Computed values

hafnium dioxide [Pbcn], no spin by HSE06 => calculated direct gap Eg^dir 6.45 eV, crystal density 9.49 g/cc [experiment: HfO2 (monoclinic, P21/c): smallest direct gap = 5.61 eV (powder, 300 K, diffuse reflectance); HfO2 (tetragonal, P42/nmc): density = 10.01 g/cm³ (theoretical density)]
BeSi₂C₂ [R3m] by HSE06 => calculated direct gap Eg^dir 1.85 eV
Al₃ZnAg₄ [P6̄m2] by r²SCAN => signed spin polarisation of the current (majority +, minority −) 0.00 %, minimum plasma energy ħω_p over all directions 6.08 eV, ωp (maximum over directions) 6.68 eV, resistivity–mean free path product 13.4 10⁻¹⁶ Ω m², best-axis resistivity scaling figure of merit ρ0 × λ 12.0 10⁻¹⁶ Ω m², ρλ figure of merit along the least favorable axis 14.2 10⁻¹⁶ Ω m²
ZrPb₆O₈ [P2₁/c] by SCAN => calculated band gap Eg 1.8 eV
Hg₄Na [I4/m] by r²SCAN => shear modulus 5 GPa, tensile modulus 13 GPa
Rb3ReO5 [P-1] by r²SCAN => bulk modulus B 24 GPa
Ga₂ZnLi₄ [R3̄m] by r²SCAN => crystal density 3.76 g/cc, cohesive energy 2.20 eV atom⁻¹, density of states at the Fermi level 0.178 per eV per atom
B2OS2 [R-3m], temperature: 300 by Boltzmann equation in r2SCAN+rVV10 => direction-averaged lattice contribution to the thermal conductivity at 300 K from Boltzmann transport theory at the r2SCAN level 44.17 W/m-K, mean fractional phonon linewidth ⟨Γ/ω⟩ at T = 300 K from vdW-corrected r²SCAN 1.0 %, Wigner coherence term as a fraction of the total lattice thermal conductivity at 300 K (r2SCAN, Boltzmann transport) 0.00 %
wolframite-type GaTaO4 [P2/c] by Meep, on r2SCAN with the gap of HSE06 => polarization extinction ratio (PER) of the wire grid at 193 nm 21.7 dB, 193 nm transmittance as a wire-grid polarizer 10 %
Pd₂MnScSb₂ [P4̄m2] by r²SCAN => atomic volume 21 Å^3/atom
V₃Bi₂Cs₃O₁₂ [R3c] by r²SCAN => magnetic moment per atom 0.0 μ_B/atom
Ta₇Cu₆LuO₂₂ [C2], temperature: 300 by Boltzmann equation in the hybrid HSE06 => orientationally averaged κph at T = 300 K from the BTE with HSE06 force constants 1.69 W/m-K, HSE06 mean relative line width of the phonon modes at 300 K from the Peierls-Boltzmann equation 4.12 %, off-diagonal fraction κOD/κL at 300 K from phonon Boltzmann transport at the HSE06 level 41.01 %